First-principles data

Formula; Space group; observed; Method; Volume [A^3/atom]
Ba3La3MgSe8; R-3m, no. 166; -; r²SCAN+rVV10; 32.6
Ga2NpCl6; P42/mnm; -; r²SCAN+U; 32.5
C16H10O4; P21/c, no. 14; -; r²SCAN+rVV10; 9.6
Rb2Pt(CO3)2; C2/m, no. 12; -; DFT-r2SCAN; 15.7
Sn2BiTe; I41/amd, no. 141; -; r²SCAN+rVV10; 31.0
MgInBi2; P4/mmm, no. 123; -; r²SCAN+rVV10; 27.8
CsH3F4; R-3c, no. 167; -; DFT-r2SCAN; 15.1
Bi3In5S12; C2/m, no. 12; -; DFT-r2SCAN; 23.5
Rb2SnTe2S; P-1; -; r²SCAN+rVV10; 39.8
K2HfS3; Cmcm, no. 63; -; r²SCAN+rVV10; 28.0
Rb2PbPuBr8; P2/m; -; r²SCAN+rVV10; 39.1
BaAgNbSe4; P21/m, no. 11; -; r²SCAN+rVV10; 28.6
Ni8Al; I4/mmm, no. 139; -; DFT-r2SCAN; 10.7
Ca3Ni2Cu2P4; P-3m1, no. 164; -; DFT-r2SCAN; 17.3
LiTaOsSn; F-43m, no. 216; -; DFT-r2SCAN; 15.8
Au8Zn; I4/mmm, no. 139; -; DFT-r2SCAN; 17.2
Y3Mg3Rh2Au; P-62m, no. 189; -; DFT-r2SCAN; 21.2
alpha-Mn-type Sc5Re24; -; volume = 15.49 Å³/atom (diffraction); DFT-r2SCAN; 15.7
KBe2GaCl6; C2/c, no. 15; -; r²SCAN+rVV10; 23.0
Na3SbS4; I-43m; Na3SbS4 (P-421c): volume = 23.39 Å³/atom (diffraction); DFT-r2SCAN; 23.1
Na3GdI3Br3; R3, no. 146; -; r²SCAN+rVV10; 33.9
MgNiPd14; Amm2, no. 38; -; DFT-r2SCAN; 14.8
La5PdSe4; I4/mmm; -; r²SCAN+rVV10; 28.1
RbEu(SeO4)2; C2/m, no. 12; -; DFT-r2SCAN; 18.6
1:2 ordered perovskite Ba3CoNb2O9; -; -; r²SCAN+U; 13.7
Na2Ga2Te3Se; C2; -; r²SCAN+rVV10; 30.9
Rb2Ca2USe6; C2/m, no. 12; -; r²SCAN+rVV10; 32.6
ordered Rb1.5Li0.5PaTe3; C2/m, no. 12; -; r²SCAN+rVV10; 37.6
Hf2MoSb; P4/mmm, no. 123; -; DFT-r2SCAN; 19.8
ordered Ba0.5Sr0.5MgGe; P4mm, no. 99; -; DFT-r2SCAN; 27.6
NbMnGe; Pnma, no. 62; NbMnGe (P-62m): volume = 14.94 Å³/atom (diffraction); DFT-r2SCAN; 15.1
Cs2RbUCl6; Pmmn; -; r²SCAN+U; 41.1